Simulation summary

When BaSnS3 [P63/mmc] is calculated with PBEsol, the softest optical mode frequency at q = 0 (negative if unstable) is -56.01 cm^-1.
When WRu2Co3 [P3m1] is calculated with PW91, the total magnetic moment per atom is 0.51 μB per atom.
When Mg3CdF8 [Cmmm] (under uniaxial strain of +3% in the [100] direction) is calculated with PBE+D4, the calculated Eg^dir is 5.237 eV.
When MgO (rocksalt, Fm-3m) is measured, the highest zone-centre phonon is 396 cm⁻¹ (single crystal, 300 K, infrared spectroscopic ellipsometry). When B3 magnesium monoxide is calculated with PBE (remark: without LO-TO splitting), the highest-frequency Γ mode without LO–TO splitting is 484 cm^-1.